{"compound": "(01-15) YSc3Ni4 surface", "space_group": "R-3m", "system": "spin-paired calculation", "method": "DFT-r2SCAN", "surface formation energy [J/m²]": 1.41}
{"compound": "Li3Ta4O12", "space_group": "P1", "method": "HSE06, on the structure from r²SCAN, of the electrons alone, at long wavelengths", "birefringence δ": 0.094, "refractive index": 2.145}
{"compound": "Ca2Co3As4", "space_group": "P-4m2", "method": "r²SCAN+rVV10", "ρ_calc [g/cc]": 5.95, "energy above the convex hull of competing phases [meV per atom]": 57, "energy of cohesion [eV/atom]": 4.14, "DOS(EF) [per eV per atom]": 0.50}
{"compound": "(001) K2NiF4-type K2CoF4 surface", "method": "DFT-r2SCAN", "surface formation energy [J/m²]": 0.23}
{"compound": "Ba5Bi2O2", "space_group": "P4/mmm", "method": "DFT-r2SCAN", "remark": "without LO-TO splitting", "highest-frequency Γ mode without LO–TO splitting [cm-1]": 351}
{"compound": "Nd6C3F2", "space_group": "C2/m", "method": "Boltzmann equation in r²SCAN", "Wigner coherence term as a fraction of the total lattice thermal conductivity at 300 K (r2SCAN, Boltzmann transport) [%]": 8.13, "mean relative phonon linewidth at 300 K (BTE, r2SCAN) [%]": 3.52}
{"compound": "CaTi2O5", "space_group": "Cmcm", "method": "G0W0 from r²SCAN", "computed Eg,dir − Eg (G0W0, no excitonic effects) [eV]": 0.07}
{"compound": "Zn5Te4Se", "space_group": "I-4", "system": "spin-paired calculation", "method": "r²SCAN+rVV10", "cell volume per atom [Å³ per atom]": 26.9}
{"compound": "AgHg2BS4", "space_group": "I-4", "method": "DFT-r2SCAN", "cell volume per atom [Å³ per atom]": 20.8}
{"compound": "CaCd2O3", "space_group": "Cmcm", "system": "temperature: 300", "method": "DFT-HSE06", "lattice thermal cond. κ_latt ∥ c (T = 300 K, HSE06, Boltzmann eq.) [W/mK]": 17.52}
{"compound": "(130) WMo2NiB3 surface", "space_group": "Cmcm", "method": "RPBE", "remark": "on (130), O next to Mo and W, H to Mo and Ni", "RPBE energy of H2O fragments coadsorbed on neighboring sites [eV]": -1.28}
{"compound": "GeSb2Te4", "space_group": "R3m", "method": "r²SCAN+D4", "largest eigenvalue of κ_lat (r2SCAN, phonon BTE, T = 300 K) [W/mK]": 1.78}
{"compound": "CdClF", "space_group": "R-3m", "method": "r²SCAN+rVV10", "ΔHf [eV/atom]": -1.98}
{"compound": "Ga3SiCN3", "space_group": "Pmn21", "method": "r²SCAN, of the electrons alone, at long wavelengths", "birefringence δ": 0.041, "refractive index": 2.376}
{"compound": "Hf2NiAs", "space_group": "P21/m", "system": "gap: HSE06", "method": "r²SCAN+rVV10, with independent particles", "layer thickness d (OD = 3, λ = 193 nm) [nm]": 48, "film RI at 193 nm": 2.12, "193 nm k value of the film": 2.18}
{"compound": "Ag3Hg2In3Te8", "space_group": "P-4", "method": "DFT-HSE06", "computed direct gap Eg^dir [eV]": 0.65}
{"compound": "La4N3F", "space_group": "Cmmm", "method": "phonons alone in r²SCAN, at 300 K", "electron mean free path λ at 300 K (r2SCAN, with any SOC correction) [nm]": 5.5, "phonon-limited electrical resistivity at 300 K [μΩ·cm]": 32.61}
{"compound": "CuFeV4O12", "space_group": "C2", "method": "r²SCAN+U", "bulk modulus B [GPa]": 64}
{"compound": "Li4La3Sb4", "space_group": "Immm", "method": "r²SCAN+rVV10", "shear modulus G [GPa]": 30, "E-modulus [GPa]": 74}
{"compound": "WOI2Br", "space_group": "C2/m", "method": "Boltzmann equation in r²SCAN+rVV10", "Wigner coherence term as a fraction of the total lattice thermal conductivity at 300 K (r2SCAN, Boltzmann transport) [%]": 3.73, "mean relative phonon linewidth at 300 K (BTE, r2SCAN) [%]": 1.79}
{"compound": "LiBC4N4", "space_group": "P-43m", "method": "DFT-r2SCAN", "shear modulus G [GPa]": 6, "E-modulus [GPa]": 16}
{"compound": "In7AlP8", "space_group": "F-43m", "method": "DFT-r2SCAN", "ρ_calc [g/cc]": 4.47, "energy above the convex hull of competing phases [meV per atom]": 10, "energy of cohesion [eV/atom]": 3.38}
{"compound": "La2Mn2O3Se2", "space_group": "I4/mmm", "method": "Meep, on r²SCAN with the gap of HSE06", "wire-grid polarizer extinction ratio at 248 nm [dB]": 19.0, "wire-grid polarizer transmittance at 248 nm [%]": 53}
{"compound": "Y3CuSnSe7", "space_group": "P63", "method": "r²SCAN+rVV10", "ρ_calc [g/cc]": 5.77, "energy above the convex hull of competing phases [meV per atom]": 12, "energy of cohesion [eV/atom]": 4.80, "measured": "density 5.8564 g/cm³ (hexagonal, calculated from X-ray cell)"}
{"compound": "Ti4NbIn3", "space_group": "I4/mmm", "method": "DFT-r2SCAN", "line resistivity at 8 nm linewidth and 300 K (square cross-section, r2SCAN with any spin-orbit coupling correction) [μΩ·cm]": 68.7, "τ_Drude (300 K, r2SCAN, SOC-corrected where applicable) [fs]": 20.9, "phonon-limited resistivity at 77 K from the Ziman formula (r2SCAN, including any spin-orbit correction) [μΩ·cm]": 8.74, "unscreened plasma frequency ωp from the r²SCAN functional [eV]": 2.03, "phonon-limited TCR at 300 K (r2SCAN, including any SOC correction) [% per K]": 0.366, "maximum-to-minimum directional resistivity ratio from r2SCAN with any spin-orbit coupling correction": 1.95}
{"compound": "Ti2Sn3O10", "space_group": "P-421m", "method": "DFT-r2SCAN", "ρ_calc [g/cc]": 5.93, "energy above the convex hull of competing phases [meV per atom]": 23, "energy of cohesion [eV/atom]": 5.60}
{"compound": "(021) Sr2CdP2 surface", "space_group": "Cmc21", "method": "r²SCAN+rVV10", "remark": "may be polar", "surface formation energy [J/m²]": 0.97}
{"compound": "CuMg2InSe4", "space_group": "Cm", "method": "r²SCAN+rVV10", "shear modulus G [GPa]": 18, "E-modulus [GPa]": 49}
{"compound": "MgTi2O2(PO4)2", "space_group": "P21/c", "method": "DFT-r2SCAN", "largest eigenvalue of κ_lat (r2SCAN, phonon BTE, T = 300 K) [W/mK]": 6.58}
{"compound": "Ba2PdSn6", "space_group": "P-3m1", "system": "(11-20) surface", "method": "DFT-r2SCAN", "surface formation energy [J/m²]": 0.44}
{"compound": "Mn2As", "space_group": "P4/nmm", "method": "DFT-r2SCAN", "cell volume per atom [Å³ per atom]": 15.7, "measured": "volume 14.86 Å³/atom (diffraction)"}
{"compound": "ZnSc2S4 thiospinel", "system": "wavelength: 470, thickness: 400, diameter: 20, bias: 0.8, gap: G0W0, bands: semilocal", "method": "G0W0 from r²SCAN, without spin-orbit coupling", "computed photodiode Eg [eV]": 2.07}